Computed values

Within HSE06, K3CeF8 (Pm-3m) is found to have a largest unsigned sphere-projected magnetic moment among fluorine sites of 0.14 Bohr magnetons. a TaRh3 contact on In2AsP(001) was studied in r2SCAN with HSE06 band edges (remark: this method failed its lab check), where its n-type Schottky barrier height equals 0.17 eV and its p-type Schottky barrier height equals 0.58 eV. Within r2SCAN+SOC, Co2Ni3Pt3 (Pmmm) is found to have a MAE per unit volume of 0.63 MJ/m³, an anisotropy energy E_ani of 0.079 meV per magnetic atom, a magnetocrystalline anisotropy field μ₀H_A of 1.7 T, a magnetic hardness parameter κ of 0.98 and a theoretical maximum energy product of 164 kJ/m³. half-Heusler NiSbY (structure from r2SCAN relaxation) was studied in G0W0 from r2SCAN, where its calculated band gap E_g equals 0.57 eV. CoFe3 (C2/m) was studied in r2SCAN+SOC, where its orbital contribution to the Co magnetic moment with spins oriented along [0.64 0 1] equals 0.075 Bohr magnetons. Within r2SCAN+U with HSE06's shift, melt-quenched amorphous Si0.66Al0.18La0.16O0.579N0.834 (remark: a learned potential made the glass) is found to have a calculated Tauc-plot optical bandgap of 4.399 eV and a refractive index (633 nm) of 1.944. Within r2SCAN, the 197Au Mössbauer spectrum of SrCaAuZn (Amm2) is found to have a Mössbauer quadrupole splitting of gold of 2.40 mm/s, an electric field gradient V_zz at Au of 22.6 ×10²¹ V/m² and an EFG asymmetry parameter η at the Au site of 0.05. F on O's site in SbOF3 (P-1) (site 2i at 0.03 0.77 0.68, in equilibrium with the phases into which the crystal would decompose) was studied in r2SCAN+rVV10 with HSE06 band edges, where its energy of defect formation with the Fermi level at the gap centre equals 0.15 eV. Br5HgLiRb2 (Cmc2_1) was studied in r2SCAN+rVV10, where its EFG asymmetry parameter η at the Li site equals 0.88, its electric field gradient V_zz at Hg equals -19.5 ×10²¹ V/m² and its EFG asymmetry parameter η at the Hg site equals 0.48. Within r2SCAN+rVV10, Cu2MnSe2SnTe2 (C2) is found to have a one-dimensional r.m.s. amplitude of vibration of copper atoms at 0 K of 0.054 Å, a one-dimensional r.m.s. amplitude of vibration of manganese atoms at 0 K of 0.052 Å, a one-dimensional r.m.s. amplitude of vibration of tin atoms at 0 K of 0.040 Å, a one-dimensional r.m.s. amplitude of vibration of tellurium atoms at 0 K of 0.041 Å and a one-dimensional r.m.s. amplitude of vibration of selenium atoms at 0 K of 0.045 Å. Within r2SCAN, the Ti 2p level in FeS8Ti4 (C2/m) (reference: titanium, in space group 194) is found to have a binding energy with respect to E_F of 454.34 eV, a shift in binding energy of 0.54 eV, an initial-state component of the XPS chemical shift of 1.30 eV and a final-state relaxation component of ΔBE of -0.77 eV. Within r2SCAN with HSE06 band edges, Mg vacancy in Ag2MgSiS4 (I-4) (remark: further charges may be stable) is found to have a transition level (0/2+) above E_v of 0.18 eV. Within r2SCAN+rVV10 with HSE06 band edges, FeSe2(010) deposited on Ge2Sb2Te5(0001) is found to have a VBM of FeSe2 relative to Ge2Sb2Te5 of -0.27 eV and a CBM of FeSe2 relative to Ge2Sb2Te5 of 0.98 eV. Within r2SCAN+rVV10, Cl12La7Os (R-3) is found to have an electric field gradient V_zz at Os of -23.5 ×10²¹ V/m², an EFG asymmetry parameter η at the Os site of 0.04, a magnitude of e²qQ/h at the Os site of 489 MHz and a highest ν_NQR(Os) of 245 MHz. Au2Ge2Sr5 (Cmce) was studied in r2SCAN, where its electric field gradient V_zz at Au equals -10.3 ×10²¹ V/m², its EFG asymmetry parameter η at the Au site equals 0.24, its magnitude of e²qQ/h at the Au site equals 136 MHz and its highest ν_NQR(Au) equals 68.8 MHz. Ni4Ir3 (I4/mmm) was studied in r2SCAN+SOC, where its MAE per unit volume equals 4.51 MJ/m³ and its anisotropy energy E_ani equals 0.49 meV per magnetic atom. Within r2SCAN+SOC, La2Co3 (Immm) is found to have an orbital moment of La for c-axis magnetisation of -0.012 Bohr magnetons and an orbital moment μ_L of La for spins parallel to the a axis of -0.009 Bohr magnetons. Within r2SCAN, CoK2O12Te3 (R-3m) is found to have an electric field gradient V_zz at K of 0.45 ×10²¹ V/m², an EFG asymmetry parameter η at the K site of 0.23, a magnitude of e²qQ/h at the K site of 0.653 MHz, a highest ν_NQR(K) of 0.329 MHz, an electric field gradient V_zz at Co of -11.5 ×10²¹ V/m² and an EFG asymmetry parameter η at the Co site of 0.11. ClLaTe (P4/nmm) was studied in r2SCAN+SOC (remark: The undoped crystal's own electrons and holes change the coefficient by 10 μV/K or more up to 10¹⁹ per cm³ at 900 K, and the second set's often at heavier doping and lower temperature too. Those values hang on the gap, and on giving electrons and holes the same relaxation time. r2SCAN usually makes a gap too narrow. HSE06 gives these bands a gap of 0.89 eV), where its n_i at 300 K equals 1.8e+13 cm^-3. Ba2MnO8P2 (P2_1/c) (for T = 300 K) was studied in r2SCAN+U, where its frequency at 50% cumulative lattice thermal conductivity equals 40 cm⁻¹ and its frequency at 90% cumulative lattice thermal conductivity equals 163 cm⁻¹. Within r2SCAN, B19 PtTi is found to have a Weiss temperature θ_W of 58 K. Ba6Cl2P3 (C2/m) was studied in r2SCAN+rVV10, where its hole eff. mass (a direction) equals 2.9 m_0 and its m*_h,b equals 3.3 m_0. Cl2HgIRb (Pmmn) was studied in r2SCAN+rVV10, where its electric field gradient V_zz at Hg equals 42.6 ×10²¹ V/m² and its EFG asymmetry parameter η at the Hg site equals 0.66. In0.25Ga0.75P0.375Sb0.625/AlP0.3125Sb0.6875 on AlP0.3125Sb0.6875(110) was studied in HSE06+SOC, where its CBM of AlP0.3125Sb0.6875 relative to In0.25Ga0.75P0.375Sb0.625 equals 0.264 eV and its calculated bandgap of In0.25Ga0.75P0.375Sb0.625 equals 0.796 eV. Within r2SCAN+SOC, Co8Sc3Sn (P3m1) is found to have an orbital contribution to the Sn magnetic moment with spins oriented along [0.15 −0.15 1] of -0.004 Bohr magnetons. Within r2SCAN, B2MnNb2 (P4/mbm) is found to have a 12 component of the elastic stiffness tensor in Voigt notation of 57.9 GPa. Within G0W0 from PBE, PbVO3Cl (Pnma) (on the r2SCAN+rVV10 structure) is found to have a calculated direct band gap of 3.71 eV. Experimentally, PbVO3Cl (Pnma) has a band gap of 2.25 eV (powder, diffuse reflectance). HfIr2SrZr (I-4m2) was studied in r2SCAN, where its electric field gradient V_zz at Ir equals -29.1 ×10²¹ V/m², its EFG asymmetry parameter η at the Ir site equals 0.09, its magnitude of e²qQ/h at the Ir site equals 574 MHz and its highest ν_NQR(Ir) equals 287 MHz. Within HSE06+SOC, FeNb2PtSn2 (I-42d) is found to have an intrinsic electrical conductivity in the a direction divided by the relaxation time at 600 K of 0.00049 ×10¹⁸ per Ω m s, an intrinsic electrical conductivity in the a direction divided by the relaxation time at 900 K of 0.026 ×10¹⁸ per Ω m s, a relaxation-time-normalized electrical conductivity of the undoped crystal parallel to the c axis at 600 K of 0.00035 ×10¹⁸ per Ω m s and a relaxation-time-normalized electrical conductivity of the undoped crystal parallel to the c axis at 900 K of 0.016 ×10¹⁸ per Ω m s. NaNiP2Rb (Cmcm) was studied in r2SCAN shifted to the HSE06 gap, where its optical absorption coefficient for vertical transitions at a wavelength of 589 nm equals 5.9 per μm and its ideal solar cell efficiency for a 0.5 μm thick absorber with direct absorption only equals 21.4 %. Within r2SCAN+rVV10 with HSE06 band edges, TiO2(112) [I4_1/amd] deposited on BiOF(001) (remark: this method missed its lab check) is found to have a VBM of TiO2 relative to BiOF of 0.11 eV and a CBM of TiO2 relative to BiOF of -0.38 eV. Within r2SCAN with HSE06 band edges, Nb on Ti's site in Zr3TiO8 (I-42m) (in the growth that favours it most) (remark: further charges may be stable) is found to have a formation energy at the VBM for charge state +1 of -3.57 eV and a formation energy at the VBM for charge state 0 of 0.79 eV.